Calculations on Pb3ZrTi2O9 (Cmmm) with revPBE yield a volume per atom of 13.5 Å^3/atom.
Calculations on hexagonal HgS3Zn2 (No. 186) with Stillinger-Weber (force field) yield a bulk modulus of 86 GPa.
With DFT-PBEsol, we obtain for HfTiWN3 (P3m1) a D(E) averaged from about 0.2 eV below to about 0.2 eV above E_F of 0.481 states/eV per atom.
With DFT-PBE, we obtain for Ta2NbVO10 (Pm) (+0.75% uniaxial strain along [001]) a strain-induced change in total energy of 0.442 meV per atom and an axial stress under uniaxial loading (tensile positive) of 1.462 GPa.
With DFT-PBEsol, we obtain for RbPb2I5 (I4/mcm) (+2.25% biaxial strain in the (110) plane) a strain-induced change in total energy of 3.696 meV per atom and an average in-plane stress (σ_xx + σ_yy)/2 (tensile > 0) of 0.665 GPa.
Calculations on rhombohedral Li2NbO6Ta (No. 148) (-2% uniaxial strain along [1-100]) with HSE06@PBE yield a calculated minimum vertical band gap of 4.947 eV.
Calculations on trigonal S2Se2TaW (No. 156) (-3% biaxial strain in the (0001) plane) with PBE+D3(BJ) yield an ε_⊥ (normal to the (0001) plane) of 0.890 %.
With DFT-PBE, we obtain for tetragonal AsLi2O6Ta (No. 83) a ΔE_f of -1.96 eV per atom.
With r2SCAN+rVV10, we obtain for Be2RuPt (P4/mmm) (at 4 GPa) a volume per atom of 10.7 Å^3/atom.
With DFT-PBEsol, we obtain for monoclinic CdMnSeTe (No. 8) (-1.5% uniaxial strain along [100]) a net spin moment of 0.00 Bohr magnetons per atom.
Calculations on NaBiNb2O6 (Fm-3m) with SevenNet-l3i5 (machine-learned potential) yield a ΔE_f of -2.00 eV per atom.
With DFT-PBEsol, we obtain for hexagonal BaCuSb (No. 194) (at 1 GPa) a D(E) averaged from about 0.2 eV below to about 0.2 eV above E_F of 0.150 states/eV per atom.
With PET-OMAD-S (machine-learned potential), we obtain for cubic O3PbTi (No. 221) (at 8 GPa) (remark: without LO-TO splitting) a maximum zone-center phonon frequency (no LO-TO splitting) of 514 cm⁻¹. When O3PbTi (tetragonal perovskite, P4mm) at ambient pressure is measured, the highest zone-centre phonon is 626.8 cm⁻¹ (ceramic, 300 K, unpolarised Raman).
Calculations on monoclinic O10Ta3V (No. 6) with DFT-PBEsol yield a volume per atom of 13.4 Å^3/atom.
With DFT (LDA), we obtain for wurtzite AlN (No. 186) a volume per atom of 10.1 Å^3/atom. Measurements on AlN (P63mc) find a volume of 10.43 Å³/atom (diffraction).
With PET-MAD-S 1.6+D3(BJ) (machine-learned potential), we obtain for LaNbO4 (I41/a) (+1.5% biaxial strain in the (001) plane, other dimensions held) (remark: without LO-TO splitting) a maximum zone-center phonon frequency (no LO-TO splitting) of 753 cm⁻¹. Measurements on LaNbO4 (C2/c) find a highest zone-centre phonon of 803 cm⁻¹ (at room temperature, by Raman spectroscopy, on a polycrystal).
Calculations on FeCo2Ni (I4/mmm) with DFT-PBE yield a volume per atom of 11.1 Å^3/atom.
With SevenNet-l3i5 (machine-learned potential), we obtain for a sheet of P (-1.6% biaxial strain in its plane) (remark: without LO-TO splitting) a maximum zone-center phonon frequency (no LO-TO splitting) of 437 cm⁻¹.
Calculations on rhombohedral BiS3Sb3Te3 (No. 160) (-1% uniaxial strain along [100]) with PBE+D3(BJ) yield a calculated VBM–CBM gap of 0.31 eV.
With DFT-r2SCAN, we obtain for β-Co a Debye temperature from elastic constants of 523.2 K. Experiment gives it a Debye temperature of 410 K (cubic).
With DFT-PBEsol, we obtain for tetragonal GeIr2Si2 (No. 139) (+0.75% biaxial strain in the (001) plane) a D(E) averaged from about 0.2 eV below to about 0.2 eV above E_F of 0.393 states/eV per atom, a strain-induced change in total energy of 1.711 meV per atom and an average in-plane stress (σ_xx + σ_yy)/2 (tensile > 0) of 2.352 GPa.
Calculations on orthorhombic TiV (No. 59) with DFT-PBEsol (remark: without LO-TO splitting) yield a maximum zone-center phonon frequency (no LO-TO splitting) of 267 cm⁻¹.
With DFT (LDA), we obtain for monoclinic Ge4S2SeTe (No. 6) (remark: doubtful: it includes the strain energy of another functional's geometry) a ΔE_f of -0.21 eV per atom.
With optB88-vdW, we obtain for orthorhombic O5Ta2 (No. 65) (+2% biaxial strain in the (100) plane) a calculated minimum vertical band gap of 2.827 eV. Experimentally, unstrained O5Ta2 (Amm2) has a band gap of 4.0 eV (powder, diffuse reflectance).
With DFT-r2SCAN, we obtain for TiO2 (P3221) an average electron effective mass of 1.20 m_0. When TiO2 (anatase, I41/amd) is measured, the electron mass is 1 m_e (approximate).
With PET-OMAD-S (machine-learned potential), we obtain for rhombohedral AlAsInSb (No. 160) (-1.5% uniaxial strain along [0001], other dimensions held) a strain-induced change in total energy of 1.999 meV per atom and an axial stress under uniaxial loading (tensile positive) of -1.488 GPa.
With DFT (LDA), we obtain for tetragonal O4ScTa (No. 115) (remark: without LO-TO splitting) a maximum zone-center phonon frequency (no LO-TO splitting) of 695 cm⁻¹.
With GFN1-xTB (tight binding), we obtain for cubic Be4SSe3 (No. 215) (-2% biaxial strain in the (111) plane) a lowest optical-branch frequency at the BZ center (negative for an imaginary mode) of 167.7 cm⁻¹.
With DFT-PBEsol, we obtain for tetragonal AuGaScY (No. 111) a D(E) averaged from about 0.4 eV below to about 0.4 eV above E_F of 0.779 states/eV per atom and an energy difference ΔE with respect to the F-43m ordered configuration of -4.347 meV per atom.
Calculations on MgCu2 (I4/mmm) (+3% uniaxial strain along [100], other dimensions held) with PBE+D3(BJ) yield a D(E) averaged from about 0.2 eV below to about 0.2 eV above E_F of 0.309 states/eV per atom, an average Fermi velocity of 10.68 10⁵ m/s and an axial stress under uniaxial loading (tensile positive) of 2.540 GPa.
With vdW-DF-cx, we obtain for tetragonal GeO2Sn (No. 99) an elastic stiffness c33 of 38.77 GPa, an elastic stiffness c44 of 25.01 GPa and a Poisson's ratio (Voigt–Reuss–Hill average) of 0.276.
With DFT (LDA), we obtain for tetragonal CaHf2O6Sr (No. 123) (at 2 GPa) a unit-cell edge length a of 5.705 angstrom, a c lattice constant of 4.034 angstrom, a density of 7.344 g/cc, a nearest-neighbor distance averaged over all atoms of 2.183 angstrom, a shortest Ca nearest-neighbour distance of 2.844 angstrom and a longest center-to-vertex distance in the Ca coordination polyhedron of 2.853 angstrom.